beta-Li3PO4 (Pmn21), gap: HSE06, wavelength: 589, thickness: 500 by an independent-particle absorption spectrum (r²SCAN, shifted to HSE06's gap) => calculated height of the onset of absorption above the band gap 0.76 eV, spread of the onset of absorption between polarisations 0.09 eV, absorption coefficient at 589 nm 0.00 per μm, limiting solar efficiency of a film 500 nm thick 0.0 %, Abbe number 86.7
Rb9V10O27 (P3m1) by a learned potential, on a structure that the potential relaxed and DFT didn't => volume by a learned potential, on a structure that it relaxed and DFT didn't 18.70 Å³ per atom, formation energy by a learned potential, on a structure that it relaxed and DFT didn't -2.395 eV per atom, energy above rivals by a learned potential, on a structure that it relaxed and DFT didn't 71 meV per atom
rhombohedral Li$_4$BiS$_2$Br$_3$ (R$\bar{3}$m, no. 166) by hybrid DFT (HSE06) => calculated least direct gap 2.66 eV
cubic TlTaF$_6$ (Fm$\bar{3}$m, no. 225) by DFT (r2SCAN) => bulk modulus 15 GPa
orthorhombic Cs$_2$ZnBrCl$_3$ (Pnma, no. 62) by HSEsol => calculated least direct gap 5.81 eV, density 3.63 g/cm³
tetragonal ThRu$_2$Si$_2$ (I4/mmm, no. 139) by DFT (r2SCAN) => net magnetic moment 0.00 μB/atom
tetragonal barium trisulfide (BaS$_3$) (P$\bar{4}$2$_1$m, no. 113) by DFT (r2SCAN) => formation energy -1.28 eV/atom
MgBe4CdAs4 (R3m) by hybrid DFT (HSE06) => calculated band gap 0.33 eV
Ti3Mn6ZnAl2 (Immm) by DFT (PBE) => formation energy -0.21 eV/atom
PmZnSbO (P4/nmm) by DFT (r2SCAN) (remark: 4f levels left out) => calculated band gap 0.52 eV
orthorhombic MoTe$_3$ (Cmcm, no. 63) by rev-vdW-DF2 => volume 25.3 Å³/atom
Cs3LaSb2 (Ibam) by r²SCAN+rVV10 => formation energy -0.82 eV/atom
Li3Ni2SbO6 (C2/m), double counting: following, kelvin: 600 by PBEsol+DMFT at 600 K => magnetic ions' share of the states at the poorer edge of the gap by DMFT, taken as 0 if there is no gap or a wide band sets it 0.0 %
LiFeO2 (I-42d) by DFT (r2SCAN) => formation energy -1.93 eV/atom; vs measured: LiFeO2 (alloy, Fm-3m): formation enthalpy -750.7 kJ/mol (solution calorimetry)
Tl2BaTe2 (R-3m) by optB88-vdW => net magnetic moment 0.00 μB/atom
cubic Ti$_2$NbGa (F$\bar{4}$3m, no. 216) by DFT (PBE) => density 6.38 g/cm³, energy above competing phases 211 meV/atom, cohesive energy 5.16 eV/atom, states at Fermi level 0.94 per eV per atom